Simulation summary

| crystal | symmetry | system | functional | remark | result | lab value |
|---|---|---|---|---|---|---|
| Zn$_2$Hg$_4$Se$_5$Te | P3m1, trigonal | (10$\bar{1}$0) plane strained biaxially by +3% | r²SCAN | - | volume 28.9 Å^3/atom | - |
| VWIrCu | Pmmm | - | HSE12 | - | softest optical mode frequency at q = 0 (negative if unstable) 114.2 1/cm | - |
| PrAgO | P4/nmm, tetragonal | - | r²SCAN | - | electronic DOS in a window of about ±0.2 eV centered on the Fermi energy 1.071 states/eV per atom; spin polarisation of the electronic states near the Fermi level 83.77 %; largest local spin magnetic moment μ$_{spin}$ 1.932 μ_B | - |
| TiPt2S3Se3 | Cm | -0.75% biaxial strain in the (001) plane | r²SCAN+D3(BJ) | - | volume 20.4 Å^3/atom | - |
| Nb$_3$Mn | Cmmm, orthorhombic | - | HSE03 | - | electronic DOS in a window of about ±0.2 eV centered on the Fermi energy 0.719 states/eV per atom; mean Fermi speed 5.241 10⁵ m/s | - |
| In$_3$GaAl$_2$Sb$_6$ | Pmm2, orthorhombic | - | r²SCAN | without LO-TO splitting | top zone-centre optical mode 307 1/cm | - |
| BeCN$_2$ | I$\bar{4}$m2, tetragonal | ε$_{biax}$ = +4.5% in the (001) plane, all other strains zero | r²SCAN | - | energy difference ΔE with respect to the unstrained lattice 23.14 meV per atom; mean biaxial stress (tension positive) 8.382 GPa | - |
| V$_2$CGe | P6$_3$/mmc, hexagonal | - | r²SCAN | - | electronic DOS in a window of about ±0.2 eV centered on the Fermi energy 0.607 states/eV per atom | - |
| V$_6$AlZn | Pm$\bar{3}$, cubic | - | MACE-MPA-0 (machine-learned potential) | - | softest optical mode frequency at q = 0 (negative if unstable) 58.05 1/cm | - |
| CuZrP$_2$ | P4/nmm, tetragonal | - | MACE-MPA-0 (machine-learned potential) | - | formation energy from the elements -0.79 eV/atom | - |
| Mo$_3$TiV$_2$C$_6$ | P3m1, trigonal | - | optPBE-vdW | - | theoretical bandgap energy 0.00 eV | - |
| BaSrCaB$_2$O$_6$ | Cm, monoclinic | - | GGA-PBEsol | - | volume 13.0 Å^3/atom | - |
| Cu2GeTe3 | Imm2 | +2% biaxial strain in the (010) plane, other dimensions held | LDA | - | electronic DOS in a window of about ±0.2 eV centered on the Fermi energy 0.215 states/eV per atom | - |
| TaAlRu$_4$ | F$\bar{4}$3m, cubic | - | mBEEF | - | volume 14.8 Å^3/atom | - |
| In$_3$GaAs$_4$ | R3m, rhombohedral | using the In$_3$GaP$_4$ cell parameters | HISS | - | theoretical bandgap energy 1.16 eV | unstrained In0.75Ga0.25As (alloy, F-43m): band gap 0.57 eV (12 K, band-to-band photoluminescence peak) |
| zinc-blende CdTe | F-43m | +4.5% shear strain between [001] and [110] | MN15 | - | theoretical minimum vertical band gap 2.287 eV; energy difference ΔE with respect to the unstrained lattice 3.915 meV per atom; stress in shear 0.816 GPa | unstrained CdTe (β, F-43m): band gap 1.44 eV (300 K) |